First-principles data

compound; space group; system; theory; result; lab value
LiScAlBiO6; R3; -; HSE06; theoretical direct band gap 2.799 eV; -
Te2Se; R3m; -2% biaxial strain in the (0001) plane; rev-vdW-DF2; theoretical direct band gap 0.681 eV; -
BaPtSe6; No. 2; -; HSE06; "theoretical direct band gap 1.762 eV; reciprocal of the direction-averaged inverse hole effective mass 0.836 m₀"; -
NaLiCdO2; No. 12; -; HISS; theoretical direct band gap 3.177 eV; -
KNaTiF6; P312; +2% biaxial strain in the (10-10) plane; HSE06; theoretical direct band gap 7.300 eV; -
ScVO4; No. 13; under 6 GPa; HSE06; theoretical direct band gap 3.608 eV; ScVO4 (I41/amd) at ambient pressure: optical gap = 3.49 eV (77 K, lowest band of the luminescence excitation spectrum)
ordered Hg0.25Zn0.75S0.25Te0.75; No. 156; (10-10) biaxial strain, ε = +0.8%; HSE06; "theoretical direct band gap 0.463 eV; energy relative to the unstrained structure 1.003 meV atom⁻¹; half-trace of the in-plane stress tensor (compression negative) 0.720 GPa"; -
Ti2Hf5C7; R3m; -; HSE06; theoretical direct band gap 1.368 eV; -
BaAg2SiSTe3; No. 8; -; PBEsol; theoretical direct band gap 0.680 eV; -
Sr2AsI; No. 166; ε = +3% along [1-100], all other strain components zero; GLLB-SC; theoretical direct band gap 3.410 eV; -
MgHg2Zn3Te6; No. 156; -; vdW-DF3-opt1; theoretical direct band gap 0.214 eV; -
Rb2YScSe4; P2/m; -1.2% uniaxial strain along [001]; HSE06; theoretical direct band gap 2.579 eV; -
MgCd2S2Te; No. 156; under 1.5 GPa; AM05; theoretical direct band gap 0.257 eV; -
MgLa2TiO6; No. 12; -; r²SCAN0; theoretical direct band gap 6.152 eV; -
Li3YSc2S3Te3; P31m; +1.6% biaxial strain in the (10-10) plane; HSE06; "theoretical direct band gap 2.374 eV; energy relative to the unstrained structure 3.349 meV atom⁻¹; half-trace of the in-plane stress tensor (compression negative) 1.339 GPa"; -
ordered Sr3Si0.5Ge0.5O; No. 44; under 1 GPa; HSE06; theoretical direct band gap 0.580 eV; -
2H-MoTe2; -; uniaxially strained by +1% along [0001]; LDA; theoretical direct band gap 0.999 eV; unstrained MoTe2 (P63/mmc): smallest direct gap = 1.06 eV (spectroscopic ellipsometry)
ZnTe; No. 186; under 4 GPa; RS-DDH; theoretical direct band gap 2.469 eV; ZnTe (cubic, F-43m) at ambient pressure: band gap = 2.25 eV (300 K)
Ge3Se2Te; No. 11; -; GW (G₀W₀@r²SCAN); theoretical direct band gap 0.585 eV; -
wurtzite CdS; P63mc; +1% uniaxial strain along [0001]; DD-r²SCANH; theoretical direct band gap 2.520 eV; unstrained CdS (P63mc): band gap = 2.4 eV (bulk)
ordered In0.5Al0.5Sb; No. 156; (0001) biaxial strain, ε = -2.25%; HSE06; theoretical direct band gap 1.082 eV; -
Zn2Al2Se5; P-3m1; -; HSE12s; theoretical direct band gap 1.566 eV; -
GaN; -; shear strain of +4.5% between the [0001] and [1-100] directions; HSE06; theoretical direct band gap 3.069 eV; unstrained GaN (wurtzite, P63mc): band gap = 3.4 eV (optical)
LaNbO4; No. 12; -; r²SCAN+D3(BJ)-ATM; theoretical direct band gap 4.071 eV; LaNbO4 (monoclinic fergusonite, C2/c): band gap = 4.35 eV (powder, UV-vis diffuse reflectance)
BeCd2O3; No. 44; (001) biaxial strain, ε = -2.4%; LDA; theoretical direct band gap 0.449 eV; -
B3P2Sb; No. 156; -; TASK; theoretical direct band gap 1.944 eV; -
cubic SrF2; Fm-3m; -; WC; theoretical direct band gap 7.043 eV; -
CsMg4PAs2; P4/mmm; at 3 GPa; HSE06; theoretical direct band gap 1.706 eV; -
ordered K1.5Li0.5O; No. 72; -; revM11; theoretical direct band gap 7.679 eV; -
MgZn5S3Se3; No. 156; -; GW (G₀W₀@r²SCAN); theoretical direct band gap 3.083 eV; -
ordered Pb2BeS1.5Se1.5; No. 12; -; HSE06; "theoretical direct band gap 1.565 eV; reciprocal of the direction-averaged inverse hole effective mass 0.379 m₀"; -
ordered Hg0.25Zn0.75Se0.5Te0.5; No. 156; uniaxially strained by +3% along [11-20]; TPSSh; theoretical direct band gap 0.397 eV; -